Simulation summary

ordered Zr0.125Ti0.875N in C2/m, +1% biaxial strain in the (001) plane by GFN1-xTB (tight binding) -> energy relative to the unstrained cell 2.764 meV/atom, mean in-plane stress, positive in tension 3.878 GPa
HgPbTe2 in P4/mmm by vdW-DF2 -> density of states within about 0.2 eV of the Fermi level 0.450 states/eV per atom, mean Fermi velocity 3.778 10⁵ m/s, shear modulus (Hill average) 13.02 GPa, Young's modulus (Hill average) 34.07 GPa, elastic constant C11 48.26 GPa, elastic constant C12 25.76 GPa
ordered Cd0.5Zn0.5Se in R3m by MACE-MPA-0 (machine-learned potential) -> volume 26.8 Å³/atom
C40 VSi2 in P6_422 by MACE-MPA-0 (machine-learned potential) -> formation energy -0.49 eV/atom [experiment: formation enthalpy -30 kcal/mol (298 K)]
Ag5PS4Cl2 in Amm2 by PBE0@PBE -> computed smallest direct gap 3.642 eV
palladium indium antimonide Pd2InSb in Pmma, +1% biaxial strain in the (010) plane by PBE -> lattice constant a 5.682 Å, lattice constant b 4.113 Å, lattice constant c 7.179 Å, density 8.896 g/cm³, mean distance to the nearest neighbour 2.765 Å, shortest distance from Sb to its first shell of neighbours 2.753 Å
Cs2NaInCl6 in Fm-3m by HSE06@PBE -> computed band gap 4.56 eV [experiment: optical gap 4.9 eV (powder, UV-vis absorption)]
GeSi3O8 in P-4, +2.4% biaxial strain in the (001) plane, other dimensions held by PBEsol -> energy relative to the unstrained cell 1.772 meV/atom, mean in-plane stress, positive in tension 1.118 GPa
lithium silver fluoride LiAgF4 in P2_1/c, +4.5% uniaxial strain along [100] by PBEsol (remark: doubtful) -> electron effective mass 3.49 m_e
ordered Mg0.5Zn0.5O in P3m1, +1.5% biaxial strain in the (0001) plane by SevenNet-0 (machine-learned potential) -> energy relative to the unstrained cell 3.382 meV/atom, mean in-plane stress, positive in tension 2.874 GPa
CuAlF4 in Cmmm, at 1 GPa by LDA+U -> computed smallest direct gap 2.525 eV
ordered Hf0.5Zr0.5SiO4 in Immm by PBEsol+U -> volume 10.2 Å³/atom